{"formula": "rhombohedral BeMg6Se3Te4", "sg": "R3m, No. 160", "xc": "HSE06", "calculated electronic band gap [eV]": 2.68}
{"formula": "orthorhombic SnMoTi2", "sg": "Ama2, No. 40", "xc": "MACE-MPA-0 (machine-learned potential)", "formation enthalpy [eV atom⁻¹]": -0.29}
{"formula": "trigonal CuAu2Pt3", "sg": "P-3m1, No. 164", "case": "uniaxially strained by -1.5% along [1-100], zero transverse strain", "xc": "r2SCAN+SOC", "calculated electronic band gap [eV]": 0.00}
{"formula": "CsScCdI6", "sg": "P312", "xc": "r2SCAN", "remark": "doubtful", "hole effective mass mh* harmonically averaged over directions [mₑ]": 1.766}
{"formula": "hexagonal GaInZn4O7", "sg": "P6_3/mmc, No. 194", "case": "+2% uniaxial strain parallel to [1-100]", "xc": "RS-DDH", "calculated minimum direct energy gap [eV]": 3.363}
{"formula": "trigonal Zn2KCsP2", "sg": "P-3m1, No. 164", "xc": "r2SCAN", "orientation-averaged phonon thermal conductivity at 300 K [W/m-K]": 3.600, "lattice thermal conductivity perpendicular to the c axis at 300 K [W/m-K]": 4.861, "c-axis phonon thermal conductivity κph at T = 300 K [W/m-K]": 1.079, "directionally averaged lattice thermal conductivity at 300 K without isotope scattering [W/m-K]": 3.720}
{"formula": "hexagonal AlCu2Nb", "sg": "P6_3/mmc, No. 194", "xc": "SevenNet-0 (machine-learned potential)", "lowest ω_opt(Γ) (< 0 if imaginary) [cm⁻¹]": 94.93}
{"formula": "Pb2InO3F", "sg": "P4/nmm", "xc": "SevenNet-0 (machine-learned potential)", "formation enthalpy [eV atom⁻¹]": -1.46}
{"formula": "monoclinic ThCaRb2Se4", "sg": "P2/m, No. 10", "xc": "r2SCAN", "static relative permittivity": 10.2}
{"formula": "tetragonal MgAg2SiTe4", "sg": "I-42m, No. 121", "xc": "HSE06", "calculated electronic band gap [eV]": 1.43}
{"formula": "scheelite-type MoCaO4", "xc": "r2SCAN-L", "V/N [Å³/atom]": 13.0, "experiment": "volume = 12.99 Å³/atom (298 K, diffraction)"}
{"formula": "trigonal ZnBr2", "sg": "P-3m1, No. 164", "xc": "BEEF-vdW", "formation enthalpy [eV atom⁻¹]": -0.98, "experiment": "ZnBr2 (I41/acd): formation enthalpy = -1.14 eV/atom (298 K)"}